DFT results

When cubic FeF3 (Pm-3m, cubic) (+0.8% biaxial strain in the (001) plane) is calculated with r²SCAN, the highest spin moment of any atom is 4.353 μB, the strain energy is 1.254 meV atom⁻¹ and the half-trace of the in-plane stress tensor (compression negative) is 2.309 GPa. In experiments on unstrained FeF3 (Fd-3m), the ordered moment is 3.32 μB (for Fe, by neutron scattering).